Calculated properties

* AlW₂ (space group P4₂/mnm, no. 136): r²SCAN electronic DOS in a window of about ±0.4 eV centered on the Fermi energy 0.491 states/eV per atom
* Zn2Ta2O7 (space group C2/m): GGA-PBE average nearest-neighbor distance at the 4-coordinate Ta site 1.891 Å
* ordered Hf₀.₂₅Zr₀.₇₅O₂ (space group P4̄m2, no. 115), -0.8% uniaxial strain along [001]: GGA-PBEsol elastic strain energy 0.800 meV/atom, uniaxial stress (tension positive) -2.547 GPa
* NiPd₅Ge₃ (space group Amm2, no. 38), -0.8% biaxial strain in the (001) plane: r²SCAN cell volume per atom 14.5 Å3/atom
* hcp Al (space group P63/mmc), +1% biaxial strain in the (0001) plane: PET-OMat-S (machine-learned potential) elastic strain energy 1.437 meV/atom, mean in-plane stress (negative in compression) 1.331 GPa
* GeBi₃SbTe₇ (space group P3m1, no. 156): rev-vdW-DF2 direction-averaged hole mass mh (harmonic mean) 0.093 m_e
* Sn₃C (space group R3m, no. 160): GGA-PBE formation energy 0.53 eV per atom
* BaCaMn2O6 (space group P-6m2): MACE-MPA-0 (machine-learned potential) (remark: not the ground state; without LO-TO splitting) highest phonon wavenumber at q = 0 (without LO–TO splitting) 663 cm^-1
* ordered Hf₀.₂₅Ti₀.₇₅O₂ (space group C222, no. 21): GFN1-xTB (tight binding) cell volume per atom 10.7 Å3/atom
* Ca5OS4 (space group I4/mmm): SevenNet-l3i5 (machine-learned potential) cell volume per atom 21.7 Å3/atom
* B1 ScN: WC (remark: without LO-TO splitting) highest phonon wavenumber at q = 0 (without LO–TO splitting) 309 cm^-1 [expt.: ScN (Fm-3m): highest zone-centre phonon = 340.7 cm⁻¹ (film, spectroscopic ellipsometry)]
* Sc3In2Al3N8 (space group Cm), Cm order with 67% unlike pairs: GGA-PBEsol direction-averaged hole mass mh (harmonic mean) 0.624 m_e, relative energy taking the C2/m atomic ordering with 33% unlike-species pairs as zero 46.03 meV/atom
* TiZr₂N₃ (space group I4/mmm, no. 139): GGA-PBEsol D_calc 6.787 g/cc, mean nearest-neighbor separation 2.172 Å, a-axis lattice constant 3.159 Å, c lattice constant 13.36 Å, average nearest-neighbor distance at the 6-coordinate Zr site 2.238 Å
* rock-salt LiI: GW (G₀W₀@PBE) theoretical bandgap energy 5.96 eV [expt.: band gap = 6.1 eV (rock salt, mostly low-temperature values)]
* NiS (space group P4/nmm, no. 129): LDA cell volume per atom 15.0 Å3/atom [expt.: NiS (R3m): volume = 14.02 Å³/atom (diffraction)]
* NiMnSe₂ (space group P3̄m1, no. 164): PBE+SOC electronic DOS in a window of about ±0.2 eV centered on the Fermi energy 0.445 states/eV per atom, mean Fermi velocity ⟨vF⟩ 3.384 10⁵ m/s, largest local magnetic moment (spin contribution) 3.506 μ_B
* SnOsO (space group Pmn2₁, no. 31), +2.4% biaxial strain in the (001) plane: HSE06@PBE theoretical bandgap energy 1.52 eV
* rutile GeO2 (space group P42/mnm), started as rutile: GGA-PBEsol cell volume per atom 9.8 Å3/atom [expt.: volume = 9.20 Å³/atom (diffraction)]
* K2As2SnS6 (space group P-3), -1.5% uniaxial strain along [11-20]: GGA-PBEsol theoretical bandgap energy 1.24 eV [expt.: K2As2SnS6 (P-3): optical gap = 1.89 eV (at an unstated temperature, by diffuse reflectance, on a powder)]
* ordered MoSe₀.₅S₁.₅, atomically thin sheet, +1.6% uniaxial strain along a shortest lattice vector, other dimensions held: PW91 CBM depth below vacuum 4.15 eV
* CrMoSb₄ (space group P2/m, no. 10): PET-OMat-S (machine-learned potential) VRH shear modulus G 34.56 GPa, Hill Young's modulus EH 85.14 GPa
* CdZn4S4Se (space group R3m), -3.6% uniaxial strain along [11-20]: GGA-PBEsol elastic strain energy 7.218 meV/atom, uniaxial stress (tension positive) -2.983 GPa
* SnPbSSe (space group R3m, no. 160): PET-OMAD-S (machine-learned potential) lowest ω_opt(Γ) (< 0 if imaginary) 39.72 cm^-1
* ordered Hf₀.₅Ti₀.₅O₂ (space group P4̄2₁m, no. 113): AM05 direction-averaged hole mass mh (harmonic mean) 2.480 m_e